Computed values

HSE06 run on ilmenite-type magnesium metagermanate, Te-for-Mg substitution, 1-in-8 replacement finished: calculated widest gap near the Fermi level = 2.335 eV, calculated gap between filled and empty levels = 2.335 eV; vs experiment: undoped MgGeO3 (Pbca): optical gap 5.68 eV (polycrystal, 295 K, diffuse reflectance)
HSE06 run on wurtzite ZnS [P63mc] finished: calculated widest gap near the Fermi level = 3.441 eV, calculated gap between filled and empty levels = 3.441 eV; vs experiment: band gap 3.91 eV (2H, 2 K, gap at Gamma)
r2SCAN+D3(BJ) run on γ-GaSe [R3m], Ca substituting for Ga (site 1 of 2), 1 in 14 finished: calculated widest gap near the Fermi level = 1.021 eV, calculated gap between filled and empty levels = 0.000 eV; vs experiment: undoped GaSe (R3m): band gap 2.0 eV
HSE06 run on Cd2ZnTe3 [Pm], As substituting for Te (site 5 of 6), 1 in 12 finished: calculated widest gap near the Fermi level = 1.535 eV, calculated gap between filled and empty levels = 0.000 eV
HLE17 run on C₃Sc₄ [I-43d], Au-for-Sc substitution, 1-in-16 replacement finished: calculated widest gap near the Fermi level = 0.557 eV, calculated gap between filled and empty levels = 0.000 eV
PBE0 run on LaO₆PtSb [P312] finished: calculated widest gap near the Fermi level = 4.935 eV, calculated gap between filled and empty levels = 4.935 eV
HSE06 run on CdPbRb₂ [Cmcm], Sb-for-Pb substitution, 1-in-8 replacement finished: calculated widest gap near the Fermi level = 0.274 eV, calculated gap between filled and empty levels = 0.000 eV
N12 run on CdI₄Mg [R-3m], Cu-for-Cd substitution, 1-in-4 replacement finished: calculated widest gap near the Fermi level = 1.686 eV, calculated gap between filled and empty levels = 0.142 eV
HSE06 run on LiLa2AuO2Te2 [P-4m2] finished: calculated widest gap near the Fermi level = 2.015 eV, calculated gap between filled and empty levels = 2.015 eV
r2SCAN run on Ba3Mn2WO9 [P-3m1], neutral Mn vacancy, 30-atom cell finished: calculated widest gap near the Fermi level = 0.247 eV, calculated gap between filled and empty levels = 0.126 eV
DD-r2SCANH run on wurtzite indium phosphide [P6₃mc] finished: calculated widest gap near the Fermi level = 1.567 eV, calculated gap between filled and empty levels = 1.567 eV; vs experiment: InP (P63mc): band gap 1.42 eV (nanostructure, 300 K, photoluminescence)
revPBE0 run on In5Ga2P4As3 [Cm] finished: calculated widest gap near the Fermi level = 1.324 eV, calculated gap between filled and empty levels = 1.324 eV
HSE06 run on cubic BaZrO3 [Pm-3m] finished: calculated widest gap near the Fermi level = 4.567 eV, calculated gap between filled and empty levels = 4.567 eV; vs experiment: band gap 5.3 eV (cubic perovskite)
evGW0@PBEsol run on Ga9TeSe5S3 [P3], far pair finished: calculated widest gap near the Fermi level = 1.836 eV, calculated gap between filled and empty levels = 1.836 eV
HSE06 run on Sr2HfSnO6 [P21/c] finished: calculated widest gap near the Fermi level = 5.962 eV, calculated gap between filled and empty levels = 5.962 eV
r2SCAN run on BiCa₂I [R-3m], neutral vacant I site, cell size N_atoms = 28 finished: calculated widest gap near the Fermi level = 0.474 eV, calculated gap between filled and empty levels = 0.474 eV
DD-RSH-CAM run on AlGa₃N₄ [I-42m], neutral Ga antisite on the Al site, cell size N_atoms = 32 finished: calculated widest gap near the Fermi level = 3.993 eV, calculated gap between filled and empty levels = 3.993 eV; vs experiment: AlGa3N4 (alloy, P63mc): band gap 3.95 eV (film, 106 nm, 300 K, spectroscopic ellipsometry)
HSE06 run on CuLaS₂ [P2₁/c], Te-for-S substitution (3-fold site), 1-in-16 replacement finished: calculated widest gap near the Fermi level = 1.961 eV, calculated gap between filled and empty levels = 1.961 eV
DD-r2SCANH run on MoO₃ (molybdenum trioxide) [P1] finished: calculated widest gap near the Fermi level = 3.196 eV, calculated gap between filled and empty levels = 3.196 eV; vs experiment: MoO3 (Pnma): band gap 2.9 eV (direct)
B1WC run on CuAu-ordered copper indium sulfide [P-4m2], Sb-for-In substitution, 12.5% Sb doping finished: calculated widest gap near the Fermi level = 1.354 eV, calculated gap between filled and empty levels = 1.354 eV; vs experiment: undoped CuInS2 (chalcopyrite, I-42d): band gap 1.53 eV (single crystal, 300 K, spectroscopic ellipsometry)
r2SCAN+rVV10 run on Ba₃CaFe₂O₉ [P-3m1], Cu-for-Fe substitution, 1-in-6 replacement (remark: doubtful: the cell isn't fully relaxed) finished: calculated widest gap near the Fermi level = 0.795 eV, calculated gap between filled and empty levels = 0.287 eV
LDA run on CsF₂ [I4/mmm], neutral O interstitial, cell size N_atoms = 30 finished: calculated widest gap near the Fermi level = 1.343 eV, calculated gap between filled and empty levels = 1.343 eV
HSE06 run on kesterite copper zinc germanium sulfide [I-4], In-for-Ge substitution, 1-in-4 replacement finished: calculated widest gap near the Fermi level = 1.773 eV, calculated gap between filled and empty levels = 0.000 eV; vs experiment: undoped Cu2ZnGeS4 (I-4): band gap 2.25 eV (single crystal, spectroscopic ellipsometry at room temperature)
GW (G₀W₀@r2SCAN) run on chalcopyrite magnesium germanium arsenide finished: calculated widest gap near the Fermi level = 1.704 eV, calculated gap between filled and empty levels = 1.704 eV
LDA run on Br₂Cl₄Rb₂Zr [I4/m], Hf-for-Zr substitution, 1-in-4 replacement finished: calculated widest gap near the Fermi level = 3.059 eV, calculated gap between filled and empty levels = 3.059 eV; vs experiment: undoped Br2Cl4Rb2Zr (alloy, Fm-3m): optical gap 3.78 eV (optical band gap)
HSE06 run on CdZnO2 [I-42d], neutral Zn vacancy, 32-atom cell (remark: doubtful) finished: calculated widest gap near the Fermi level = 0.545 eV
r2SCAN+rVV10 run on Co₁₅FeNb₁₆Si₁₆ [I-43m] finished: calculated widest gap near the Fermi level = 0.700 eV, calculated gap between filled and empty levels = 0.000 eV
HSE06 run on wurtz-stannite Cu₂MgS₄Si, Sc-for-Cu substitution, 1-in-8 replacement finished: calculated widest gap near the Fermi level = 1.948 eV, calculated gap between filled and empty levels = 0.268 eV, net spin moment of the cell = 2 μB, largest spin moment on one atom = 0.686 μB; vs experiment: undoped Cu2MgS4Si (orthorhombic, Pmn21): band gap 3.2 eV
PBEsol run on AgCl₆CrRb₂ [Fm-3m], neutral vacant Ag site, cell size N_atoms = 40 finished: calculated widest gap near the Fermi level = 0.805 eV, calculated gap between filled and empty levels = 0.000 eV
HSE06 run on In4PAsSb2 [P-4m2] finished: calculated widest gap near the Fermi level = 0.211 eV, calculated gap between filled and empty levels = 0.211 eV
PBEsol run on delafossite silver aluminate [R-3m], Au-for-Ag substitution, 1-in-7 replacement finished: calculated widest gap near the Fermi level = 1.440 eV, calculated gap between filled and empty levels = 1.440 eV; vs experiment: undoped AgAlO2 (3-layer polytype, R-3m): band gap 3.2 eV (powder, diffuse reflectance)
PBEsol run on F₆KNaTi [P312], neutral vacant F site, cell size N_atoms = 27 finished: calculated widest gap near the Fermi level = 5.268 eV, calculated gap between filled and empty levels = 0.000 eV